At the PET-MAD-S 1.6 (machine-learned potential) level, tantalum phosphide [P-6m2] shows a shear modulus (Hill average) of 112.0 GPa, a Young's modulus (Hill average) of 273.4 GPa, an elastic constant C11 of 247.3 GPa, an elastic constant C12 of 77.79 GPa, an elastic constant C13 of 126.4 GPa and an elastic constant C33 of 366.9 GPa. At the GW (G0W0@PBE) level, rhombohedral potassium niobate (+1% axial strain along [11-20] at fixed cross-section) shows a theoretical band gap of 3.9 eV. At the PBE0@PBE level, KCdCl3 [Pm-3m] shows a theoretical smallest direct gap of 4.486 eV. At the GW (G0W0@PBEsol) level, cubic SrF2 [Fm-3m] shows a theoretical smallest direct gap of 10.11 eV. According to HSE06, ZB gallium arsenide has a theoretical band gap of 0.9 eV. As measured, GaAs (F-43m) has a band gap of 1.4 eV (cubic, 298 K). According to WC, HfO₄Ti [Cmmm] has a volume of 11 Å³/atom. According to PBE+D3, Ga₈SSe₇ [P3m1] ((0001)-plane biaxial strain: -3.6%) has a theoretical smallest direct gap of 1.806 eV. According to PBE, Mg₅O₆Zn [C2/m] ((001)-plane biaxial strain: +2%) (remark: doubtful) has a hole mass (harmonic mean over directions) of 2.333 m_e. According to PBEsol, a sheet of WMoTe4 (-1% uniaxial strain along a shortest lattice vector) has a transverse strain in the plane of 0.380 %. At the AM05 level, BF₂O₃RbZn₂ [R32] shows a mean electron effective mass of 0.54 m_e. At the GLLB-SC level, ilmenite NaBiO3 [R-3] shows a mean electron effective mass of 0.52 m_e. At the revTPSS level, B1 aluminum nitride (uniaxial [111] strain of +2%) shows an energy relative to the unstrained cell of 6.750 meV/atom and a uniaxial stress, positive in tension of 13.01 GPa. At the PET-OMat-S (machine-learned potential) level, C₂LaZn₃ [P6/mmm] shows a volume of 14 Å³/atom. According to PBE+D3(BJ), S₄SnV [P3m1] (ferromagnetic configuration) has a formation energy of -0.6 eV/atom. According to LDA, ZrTa3Si4 [Pmm2] (at 12 GPa) has a lattice constant a of 3.532 Å, a lattice constant b of 7.422 Å, a lattice constant c of 4.504 Å, a density of 10.50 g/cm³, a mean distance to the nearest neighbour of 2.552 Å and a shortest distance from Si to its first shell of neighbours of 2.534 Å. According to PBE, AsGaInSb [P3m1] has a lattice constant a of 4.373 Å, a lattice constant c of 14.45 Å, a density of 5.289 g/cm³ and a mean distance to the nearest neighbour of 2.623 Å. At the r²SCANh level, InAl2N3 [P3m1] shows a theoretical smallest direct gap of 2.272 eV. According to PET-OMat-S (machine-learned potential), Cr₄MgS₆ [R-3] has a volume of 17 Å³/atom. At the PBE level, beta-quartz silica shows a volume of 14 Å³/atom. Experimentally, it has a volume of 13.23 Å³/atom (diffraction). At the PBE level, CuO₆Pb₂Tl₂ [I4/mmm] shows a density of states within about 0.4 eV of the Fermi level of 0.092 states/eV per atom. According to rev-vdW-DF2, C₅Ge₂Si₆Ta [R3m] has a density of 4.864 g/cm³, a mean distance to the nearest neighbour of 2.054 Å, a lattice constant a of 3.125 Å, a lattice constant c of 67.19 Å and a mean distance from the Ta site to its 4 nearest neighbours of 2.080 Å. At the r²SCAN level, Mo₃Si₈W [Immm] ((010)-plane biaxial strain: +0.5%) shows a density of states within about 0.4 eV of the Fermi level of 0.091 states/eV per atom, an energy relative to the unstrained cell of 0.977 meV/atom and a mean in-plane stress, positive in tension of 2.506 GPa. At the PBE+D3(BJ) level, zinc silicon nitride [P3m1] (P = 3 GPa) shows a volume of 10 Å³/atom. According to PBEsol, chalcopyrite BeP₂Sn (remark: without LO-TO splitting) has a highest zone-center phonon frequency of 593 cm-1.